Calculated properties

crystal	symmetry	case	method	remark	result	experimental value
HfSnC2	No. 8	strained +1.5% in shear between [010] and [001]	DFT-PBE	-	strain energy per atom 0.787 meV per atom; stress in shear 1.033 GPa	-
thortveitite-type cadmium pyroarsenate	-	-	DFT-r2SCAN	doubtful: it includes the strain energy of another functional's geometry	formation energy -1.43 eV/atom	-
NbMoAs2	No. 25	(010) in-plane biaxial strain of +1%	PET-OMAD-S (machine-learned potential)	-	strain energy per atom 2.185 meV per atom; mean biaxial stress (tension positive) 2.042 GPa	-
argutite (germania)	-	-	GW (G0W0 from PBE)	-	computed lowest direct band-gap energy E_dir 4.053 eV	band gap = 4.68 eV (rutile, 10 K, optical absorption)
RbKRe4As4	No. 12	+1.5% (010) biaxial strain, out-of-plane dimension fixed	DFT (LDA)	-	average nearest-neighbor distance 2.671 Å; shortest bond length from Re to its first coordination sphere 2.479 Å; maximum first-shell bond length around rhenium 2.851 Å	-
Al4TaC4	P-3m1	-	SevenNet-0 (machine-learned potential)	-	c44 85.45 GPa; Poisson's ratio νH in the Hill approximation 0.289; longitudinal acoustic velocity (polycrystalline average) 7.422 km/s; polycrystalline transverse sound velocity 4.043 km/s; Debye characteristic temperature from elastic data 593.8 K	-
HfTaCSi	R3m	-1.2% biaxial strain in the (0001) plane	DFT-PBE	-	relative change in the (0001) interplanar spacing 1.423 %	-
AlBN2	No. 156	(0001) in-plane biaxial strain of -2.4%	PW91	doubtful: it includes the strain energy of another functional's geometry	strain energy per atom 17.09 meV per atom	-
hexagonal boron nitride	-	(0001) in-plane biaxial strain of +1.5%	rev-vdW-DF2	-	minimum optical phonon frequency ω_min at the Γ point (imaginary modes negative) 39.42 cm⁻¹	-
PtNiCu2	No. 12	under 3 GPa	EAM (force field)	-	minimum optical phonon frequency ω_min at the Γ point (imaginary modes negative) 101.4 cm⁻¹	-
SnZrSe4	No. 82	-	DFT-r2SCAN	-	lattice constant a 6.022 Å; unit cell dimension c 10.90 Å; calculated density 4.420 g cm⁻³; average nearest-neighbor distance 2.547 Å; shortest bond length from Se to its first coordination sphere 2.547 Å; maximum first-shell bond length around selenium 2.550 Å	-
Ba2Sb2O5	No. 14	-	DFT-PBE	doubtful	hole eff. mass (directional harmonic avg.) 1.336 m_0	-
NiClI	-	sheet, +1.2% biaxial strain in its plane	DFT-PBE	doubtful	largest on-site spin moment 1.345 μB	-
Sr3VMnO8	No. 160	-	DFT-PBEsol	-	lattice constant a 5.535 Å; unit cell dimension c 20.11 Å; calculated density 4.636 g cm⁻³; average nearest-neighbor distance 1.873 Å; shortest bond length from V to its first coordination sphere 1.695 Å; maximum first-shell bond length around vanadium 1.713 Å	-
MgZnO2	No. 156	under 16 GPa	DFT-PBEsol	-	lattice constant a 3.372 Å; unit cell dimension c 4.150 Å; calculated density 4.944 g cm⁻³; average nearest-neighbor distance 1.947 Å; shortest bond length from Zn to its first coordination sphere 1.947 Å; maximum first-shell bond length around zinc 2.075 Å	-
NbSe2	-	sheet	DFT-PBE	without LO-TO splitting	ω_max(Γ) 283 cm⁻¹	-